Computed values

Q: What does PBE+D4 give for Ga2BP3 in Imm2 (under 10 GPa)?
A: The hole mass (harmonic mean over directions) is 0.250 m_e.

Q: What does LDA give for Pb4SSe2Te in Pm (remark: doubtful: it includes the strain energy of another functional's geometry)?
A: The energy of formation is -0.4 eV/atom.

Q: What does PBE0@PBE give for rutile-type SiO2?
A: The calculated smallest direct gap is 7.913 eV.
Experimentally, it has an optical gap of 8.75 eV (single crystal, 290 K, optical absorption threshold).

Task: estimate the revPBE result for SnPbS2 in P4/mmm (under +3% shear between [110] and [001]).
Answer: energy relative to the unstrained cell 1.505 meV/atom and shear stress 0.598 GPa

Q: What does CHGNet 0.3.0 (machine-learned potential) give for SnSi6 in R3m?
A: The volume is 22 Å³/atom.

Q: What does PBEsol give for Mn2Co5Ni in P4/mmm (remark: doubtful)?
A: The net moment is 0.4 μB/atom.

Q: What does GFN1-xTB (tight binding) give for hexagonal-diamond Ge in P63/mmc (+0.8% uniaxial strain along [11-20]) (remark: without LO-TO splitting)?
A: The top optical phonon is 230 cm-1.
Experimentally, unstrained Ge (4-layer polytype, P63/mmc) has a highest zone-centre phonon of 299 cm⁻¹ (powder, Raman).

Q: What does PBEsol give for VSe in P63/mmc?
A: The energy of formation is -0.5 eV/atom.

Q: What does PBEsol give for rutile TiO2 (+1.5% strain applied along the [110] axis)?
A: The volume is 10 Å³/atom.
As measured, unstrained TiO2 (P42/mnm) has a volume of 10.41 Å³/atom (diffraction).

Q: What does PBEsol give for cristobalite-type BAsO4 ((110) biaxial strain, ε = -1.5%)?
A: The lowest optical phonon at the zone centre (negative if imaginary) is 204.2 cm⁻¹, the mean electronic relative permittivity is 3.126 and the long-wavelength refractive index (mean over directions) is 1.768.
When unstrained BAsO4 (tetragonal, I-4) is measured, the refractive index is 1.68 (at 589 nm).

Task: estimate the PBE result for simple cubic Sb.
Answer: volume 30 Å³/atom
In experiments on it, the volume is 31.55 Å³/atom (diffraction).

Task: estimate the PBEsol result for Ir3Ni5 in Cmm2.
Answer: mean distance to the nearest neighbour 2.493 Å, lattice constant a 5.191 Å, lattice constant b 7.243 Å, lattice constant c 5.067 Å and mean distance from the Ni site to its 12 nearest neighbours 2.559 Å

Q: What does PBEsol give for Co3SeSn2Te in R3m?
A: The density is 8.699 g/cm³, the mean distance to the nearest neighbour is 2.418 Å, the lattice constant a is 5.392 Å, the lattice constant c is 14.12 Å and the mean distance from the Te site to its 3 nearest neighbours is 2.412 Å.

Task: estimate the LDA result for Ti5RhAl10 in P4mm (remark: doubtful: it includes the strain energy of another functional's geometry).
Answer: energy of formation -0.5 eV/atom

Task: estimate the PET-OMat-S (machine-learned potential) result for defect chalcopyrite ZnGa2Se4 in I-4 ((001) biaxial strain, ε = -2%).
Answer: energy relative to the unstrained cell 3.592 meV/atom and mean in-plane stress, positive in tension -1.171 GPa

Task: estimate the LDA result for InGaAs2 in Aem2.
Answer: calculated band gap 0.0 eV
In the lab, Ga0.5In0.5As (alloy, F-43m) shows a band gap of 0.72 eV (polycrystal, 300 K, direct, n = 5e16 to 2.5e18 cm-3, photoconductivity).